PBE0 predicts that monoclinic ordered GeS<sub>0.25</sub>Se<sub>0.75</sub> (Pm, no. 6) (+2% uniaxial deformation along [010]) has a theoretical direct band gap of 2.383 eV.
GGA-PBEsol predicts that rhombohedral BiTiPb<sub>2</sub>Se<sub>6</sub> (R-3, no. 148) (-3% isotropic strain within the (0001) plane) has a volume of 26.9 A^3/atom.
PET-OMAD-S (machine-learned potential) predicts that tetragonal SnAg<sub>2</sub>MgSe<sub>4</sub> (I-42m, no. 121) (+0.75% isotropic strain within the (110) plane) has a ΔE vs. the undeformed cell of 0.716 meV atom⁻¹ and a mean biaxial stress (tension positive) of 0.554 GPa.
r²SCAN predicts that cubic VK<sub>2</sub>Br<sub>6</sub> (Fm-3m, no. 225) (collinear AFM, moments changing sign from one (111) plane to the next) (remark: doubtful: it includes the strain energy of another functional's geometry) has an energy relative to the ferromagnetically initialized configuration of -35.46 meV per V atom.
GGA-PBEsol gives SrTiAs2O8 (C2/c) (remark: doubtful) an orientationally averaged effective hole mass (harmonic average) of 5.653 m_e.
SevenNet-0 (machine-learned potential) gives hexagonal Al<sub>3</sub>CuNi<sub>2</sub>Y<sub>3</sub> (P-62m, no. 189) an elastic modulus C<sub>44</sub> of 32.62 GPa, a ν<sub>H</sub> of 0.378, a longitudinal sound velocity v<sub>l</sub> (polycrystalline) of 4.726 km/s, a polycrystalline transverse sound velocity of 2.095 km/s and a Debye temperature from elastic wave velocities of 266.7 K.
r²SCAN gives tetragonal Ni<sub>9</sub>MoAs<sub>2</sub> (P4/mmm, no. 123) (in the unit cell of MoNi<sub>9</sub>Sb<sub>2</sub>) a DOS near E<sub>F</sub> (about ±0.4 eV) of 0.950 states/eV per atom, an electron spin polarization in an energy window around E<sub>F</sub> of -8.52 % and a largest atomic spin magnetic moment of 0.542 μB.
SevenNet-0 (machine-learned potential) gives orthorhombic FeScC<sub>2</sub> (Amm2, no. 38) a volume of 10.8 A^3/atom.
PET-OMat-S (machine-learned potential) predicts that Hf4NbWN6 (Amm2) has a formation energy per atom of -1.38 eV/atom.
HSE predicts that tetragonal GaPt<sub>6</sub>Nb (P4/mmm, no. 123) has a DOS near E<sub>F</sub> (about ±0.2 eV) of 0.123 states/eV per atom.
As measured, Tl3AsS3 (R3m) has a volume of 26.41 Å³/atom (diffraction). GGA-PBEsol predicts that rhombohedral Tl<sub>3</sub>AsS<sub>3</sub> (R3m, no. 160) has a volume of 25.7 A^3/atom.
OFR2 gives LaRu2FeO6 (R3) a DOS near E<sub>F</sub> (about ±0.2 eV) of 0.967 states/eV per atom, an electron spin polarization in an energy window around E<sub>F</sub> of 0.39 % and a largest atomic spin magnetic moment of 3.723 μB.